rhombohedral HgTe2Zn (R3m, No. 160), neutral Zn vacancy (V_Zn), 28-atom cell, chemical potentials of the pure elements
functional: PET-OMAD-S+D3(BJ) (machine-learned potential)
energy of formation: 1.58 eV

monoclinic GaIn3SSe3 (Pm, No. 6), freestanding sheet, number of layers: 1
functional: r²SCAN+D3(BJ)
calculated smallest valence-to-conduction band gap at the same k-point: 2.171 eV

orthorhombic AsPTa2 (Imm2, No. 44)
functional: DFT (PBEsol)
cell volume per atom: 16.2 A^3/atom

TiZr2SiO8 (C2/m)
functional: DFT (PBE)
calculated density: 4.784 g/cc
mean nearest-neighbour distance: 1.902 Å
lattice parameter a: 9.297 Å
b lattice parameter: 6.154 Å
c-axis lattice parameter: 4.688 Å
conventional unit cell angle β: 90.76 deg

MgZnSn4O10 (Amm2)
functional: DFT (PBE)
lattice parameter a: 10.37 Å
b lattice parameter: 3.991 Å
c-axis lattice parameter: 10.48 Å

InGaP2 (P3m1), neutral In vacancy, 36-atom cell, from the pure elements
functional: optB88-vdW
energy of formation: 3.47 eV

HfSiO4 (Cmmm)
functional: DFT (PBE)
lattice parameter a: 6.377 Å
b lattice parameter: 6.579 Å
c-axis lattice parameter: 2.980 Å
calculated density: 7.186 g/cc
mean nearest-neighbour distance: 1.863 Å
shortest interatomic distance d_min: 1.778 Å
measured: HfSiO4 (tetragonal, I41/amd): density = 7 g/cm³ (298 K)

Heusler TiFe2Sn (Fm-3m), neutral Fe-on-Sn antisite, 32-atom cell
functional: DFT (PBE)
remark: doubtful: the moment doesn't fit the electron count, so bands are partly filled on this k-mesh
cell spin magnetic moment: 4.222 μB
maximum local spin moment: 2.810 μB

gray As (R-3m, No. 166), (11-20)-oriented surface, film 13.3 angstroms in thickness
functional: vdW-DF2
remark: doubtful: the k-points may have missed a band edge, or a crossing of bands
conduction band minimum below the vacuum level: 4.89 eV

orthorhombic PdPtSi2 (Pmc2_1, No. 26), (0 1 0)-oriented surface, film 18.2 angstroms in thickness
functional: DFT (PBEsol)
DOS within ~0.2 eV of E_F: 0.434 states/eV per atom

monoclinic Ag2CeSe4Y (C2/m, No. 12), (1 0 0)-oriented surface, film 12.3 angstroms in thickness
functional: DFT (PBEsol)
conduction band minimum below the vacuum level: 3.78 eV

monoclinic NbS2Se2Ta (C2/m, No. 12), freestanding sheet, number of layers: 1
functional: DFT-LDA
electron work function: 5.25 eV

WSSe (P-3m1), sheet, 5 layers
functional: vdW-DF-cx
remark: doubtful
conduction band minimum below the vacuum level: 4.32 eV

B20 GeRh, (0 0 1)-oriented surface, film 4.9 angstroms in thickness
functional: DFT (r2SCAN)
remark: doubtful: it includes the strain energy of another functional's geometry
specific surface energy: 1.12 J m⁻²

monoclinic Ge3Sn (Cm, No. 8)
functional: PBEsol+SOC
remark: doubtful: it includes the strain energy of another functional's geometry
formation energy per atom: 0.06 eV per atom

cubic B6Sr (Pm-3m, No. 221), (1 1 0)-oriented surface, film 11.8 angstroms in thickness
functional: hybrid DFT (HSE06)
calculated VBM–CBM gap: 0.00 eV
measured: bulk B6Sr (cubic hexaboride (CaB6 type), Pm-3m): band gap = 1.0 eV (20 K, ARPES)

AlB2-type NbB2 (P6/mmm), Mo substituting for Nb, 1 in 8
functional: DFT-LDA
DOS within ~0.4 eV of E_F: 0.336 states/eV per atom

tetragonal Al2NiRh (P4/mmm, No. 123), (1 1 0)-oriented surface, film 8.4 angstroms in thickness
functional: DFT-LDA
remark: doubtful: it includes the strain energy of another functional's geometry
specific surface energy: 1.99 J m⁻²

monoclinic C4HfSi2Zr (Cm, No. 8)
functional: PET-MAD-S 1.6 (machine-learned potential)
formation energy per atom: -0.19 eV per atom

orthorhombic CoFe (Cmmm, No. 65), (0 1 0)-oriented surface, film 15.9 angstroms in thickness
functional: DFT (PBEsol)
mean nearest-neighbour distance: 2.395 Å
geometric slab thickness excluding atomic radii: 14.02 Å
shortest interatomic distance d_min: 2.346 Å

B2 FeTi
functional: DFT (PBE)
compression modulus: 197 GPa

tetragonal AsBeLi (P4/nmm, No. 129)
functional: DFT (PBEsol)
formation energy per atom: -0.49 eV per atom

rhombohedral B2CSe (R3m, No. 160)
functional: r²SCAN+rVV10
calculated VBM–CBM gap: 0.78 eV

face-centered cubic Au
functional: r²SCAN+SOC
DOS within ~0.2 eV of E_F: 0.281 states/eV per atom
average Fermi velocity: 13.67 10⁵ m/s

silver subfluoride (Ag2F)
functional: DFT-LDA
DOS within ~0.4 eV of E_F: 0.121 states/eV per atom

tetragonal O4SiSn (P-42_1m, No. 113), neutral O vacancy (V_O) (3-fold site), 24-atom simulation cell
functional: DFT (PBEsol)
calculated maximum bandgap in the neighbourhood of the Fermi energy: 1.805 eV
calculated HOMO-LUMO gap: 1.805 eV

tetragonal As4CdMgSi2 (I-4, No. 82)
functional: WC
directional harmonic mean hole mass ⟨1/m_h*⟩⁻¹: 0.182 m0
arithmetic mean of the Voigt and Reuss shear moduli: 29.18 GPa
E_Hill: 76.05 GPa
ω_max(Γ) of the simulation cell: 390.5 1/cm
energy relative to the composition-weighted average of CdSiAs2 and MgSiAs2 in their I-42d forms: -1.368 meV atom⁻¹
Poisson's ratio (Voigt–Reuss–Hill average): 0.303

epsilon-NTa (P-62m, No. 189), (10-10)-oriented surface, film 16.5 angstroms in thickness
functional: AM05
remark: doubtful: it includes the strain energy of another functional's geometry
specific surface energy: 3.10 J m⁻²

trigonal Hf3SSe5 (P3m1, No. 156)
functional: B3LYP
calculated maximum bandgap in the neighbourhood of the Fermi energy: 1.595 eV
calculated HOMO-LUMO gap: 1.595 eV

orthorhombic MoSi2Ti (Imm2, No. 44), (1 0 0)-oriented surface, film 9.2 angstroms in thickness
functional: DFT (PBEsol)
mean nearest-neighbour distance: 2.513 Å
geometric slab thickness excluding atomic radii: 7.578 Å
shortest interatomic distance d_min: 2.452 Å

Si2GeO6 (C2)
functional: DFT (PBEsol)
cell volume per atom: 13.1 A^3/atom

monoclinic InO7ScSi2 (C2, No. 5), Cd on the In site (Cd_In), substituted fraction x = 1/4
functional: DFT (r2SCAN)
lattice parameter a: 6.600 Å
b lattice parameter: 8.609 Å
c-axis lattice parameter: 4.710 Å
average nearest-neighbor distance at the 6-coordinate dopant site: 2.319 Å
ΔV_atom/V_atom: 0.812 %